DFT results

* tetragonal Sr₃Mg₄Y (P4/mmm): SevenNet-l3i5 (machine-learned potential) V/N 34.3 Å³ per atom
* monoclinic Cu₂HgSnTe₄ (C2): SevenNet-l3i5 (machine-learned potential) V/N 31.2 Å³ per atom
* rhombohedral TiNb₂Ru₄Al (R-3m), (0001) plane strained biaxially by +1%: SevenNet-0 (machine-learned potential) V/N 15.2 Å³ per atom
* rhombohedral Ga₃AlNAs₃ (R3m): LAK V/N 20.8 Å³ per atom
* tetragonal germanium difluoride (GeF₂) (P4/nmm): HISS V/N 12.5 Å³ per atom; vs observed: GeF2 (P212121): volume 16.73 Å³/atom (diffraction)
* HfOs4Zn2Ge (P4/mmm): vdW-DF2 V/N 16.1 Å³ per atom
* Ag3PO4 (P-43n), +0.8% uniaxial strain along [001]: MACE-MPA-0 (machine-learned potential) V/N 14.4 Å³ per atom; vs observed: unstrained Ag3PO4 (P-43n): volume 13.68 Å³/atom (diffraction)
* Ru3Co2Rh3 (Pmm2), at 2.5 GPa: PET-OMat-S (machine-learned potential) V/N 13.0 Å³ per atom
* monoclinic Ni₂Co₃RuSi₄ (C2/m): r2SCAN meta-GGA V/N 11.9 Å³ per atom
* monoclinic AgAu₇CuSn₂ (Cm), -2.25% axial strain in the [100] direction: PET-OMat-S (machine-learned potential) V/N 19.2 Å³ per atom
* Ag2Ge3 (P63/mmc): DFT (PBEsol) V/N 19.5 Å³ per atom
* trigonal Ni₅BiIn₉ (P31m): PET-OMat-S (machine-learned potential) V/N 20.5 Å³ per atom
* Li2HgGeS3Se (P1), P1 order with 67% unlike pairs: r2SCAN meta-GGA V/N 22.4 Å³ per atom
* tetragonal copper nitroprusside (FeCuC₅N₆O): DFT (PBEsol) V/N 19.2 Å³ per atom
* tetragonal Hf₂Cu₂GeSiSb₂ (P-4m2): PET-OMat-S (machine-learned potential) V/N 18.4 Å³ per atom
* monoclinic MgZnSSe (Pm), (001) plane strained biaxially by -0.8%: PET-MAD-S 1.6+D3(BJ) (machine-learned potential) V/N 22.1 Å³ per atom